IrSrBaO₄ (I4mm) by DFT (r2SCAN) → density 7.758 g/cm³, mean distance to the nearest neighbour 2.173 Å
Fe₂Hf (Fd3̄m) by DFT (PBEsol) → density 11.88 g/cm³, mean distance to the nearest neighbour 2.569 Å, lattice constant a 6.872 Å, mean distance from the Fe site to its 6 nearest neighbours 2.429 Å [experiment: a = 7.028 Å (C15, 298 K)]
ScAgSn2Se4 (P-1), P-1 order by DFT (r2SCAN) → density 5.892 g/cm³, mean distance to the nearest neighbour 2.788 Å, lattice constant a 8.296 Å, lattice constant b 8.337 Å, lattice constant c 10.76 Å
CdAl₅Sr₄ (Amm2) by DFT (r2SCAN) → density 3.302 g/cm³, mean distance to the nearest neighbour 2.987 Å, lattice constant a 4.631 Å, lattice constant b 4.470 Å, lattice constant c 29.05 Å, mean distance from the Cd site to its 3 nearest neighbours 2.728 Å
HgCd₅SSe₅ (P3m1) by DFT (r2SCAN) → density 5.782 g/cm³, mean distance to the nearest neighbour 2.631 Å, lattice constant a 4.320 Å, lattice constant c 21.14 Å, mean distance from the Hg site to its 4 nearest neighbours 2.628 Å
Cd₂STe (R3m) by DFT (r2SCAN) → density 5.287 g/cm³, mean distance to the nearest neighbour 2.640 Å, lattice constant a 4.400 Å, lattice constant c 64.83 Å, mean distance from the Cd site to its 4 nearest neighbours 2.703 Å
ZnAu₂SiS₄ (Pc) by DFT (r2SCAN) → density 5.753 g/cm³, mean distance to the nearest neighbour 2.207 Å, lattice constant a 6.340 Å, lattice constant b 6.527 Å, lattice constant c 10.60 Å, β of the conventional cell 125.9 °
AlGa₅N₃As₃ (P3m1) by DFT (r2SCAN) → density 5.378 g/cm³, mean distance to the nearest neighbour 2.093 Å, lattice constant a 3.569 Å, lattice constant c 17.98 Å, mean distance from the Ga site to its first shell of neighbours 2.070 Å
C10H6Br2AgI4N2 (P-1) by r2SCAN+D3(BJ) → density 3.378 g/cm³, mean distance to the nearest neighbour 1.475 Å, lattice constant a 6.685 Å, lattice constant b 8.757 Å, lattice constant c 8.788 Å, mean distance from the Ag site to its 2 nearest neighbours 2.176 Å
fluorite-type purple gold, uniaxially strained by -1% along [110] by DFT (r2SCAN) → density 7.718 g/cm³, mean distance to the nearest neighbour 2.595 Å, shortest distance from Al to its first shell of neighbours 2.595 Å, longest distance from Al to its first shell of neighbours 2.601 Å, mean transverse strain 0.367 % [experiment: unstrained AuAl2 (C1, Fm-3m): density 7.5 g/cm³]
TaTlF₈ (Amm2) by hybrid DFT (HSE06) → density 6.387 g/cm³, mean distance to the nearest neighbour 1.991 Å, lattice constant a 7.192 Å, lattice constant b 6.544 Å, lattice constant c 5.937 Å, mean distance from the Ta site to its 6 nearest neighbours 1.920 Å
Al₂SnGeP₄ (Fmm2) by DFT (r2SCAN) → density 3.603 g/cm³, mean distance to the nearest neighbour 2.377 Å, lattice constant a 7.713 Å, lattice constant b 9.126 Å, lattice constant c 9.669 Å, mean distance from the Al site to its 4 nearest neighbours 2.430 Å
L10 CoPt by DFT (PBEsol) (remark: not the ground state) → density 16.48 g/cm³, mean distance to the nearest neighbour 2.611 Å, lattice constant a 2.656 Å, lattice constant c 3.626 Å, mean distance from the Co site to its 12 nearest neighbours 2.626 Å [experiment: a = 2.691, c = 3.684 Å (diffraction); CoPt (phase not stated): density 15.7 g/cm³ (X-ray density)]
AlIn₃N₃Sb (Pm) by DFT (r2SCAN) → density 5.764 g/cm³, mean distance to the nearest neighbour 2.110 Å, lattice constant a 5.473 Å, lattice constant b 3.427 Å, lattice constant c 8.221 Å, β of the conventional cell 90.63 °
KF₂H (R3̄m) by DFT (PBEsol) → density 1.912 g/cm³, mean distance to the nearest neighbour 1.521 Å, lattice constant a 4.040 Å, lattice constant c 14.40 Å, mean distance from the K site to its 6 nearest neighbours 2.648 Å [experiment: KF2H (I4/mcm): density 2.37 g/cm³]
Co₁₂Mo₂WNb (P6̄m2) by DFT (PBEsol) → density 10.92 g/cm³, mean distance to the nearest neighbour 2.452 Å, lattice constant a 5.051 Å, lattice constant c 8.092 Å, mean distance from the Nb site to its 12 nearest neighbours 2.538 Å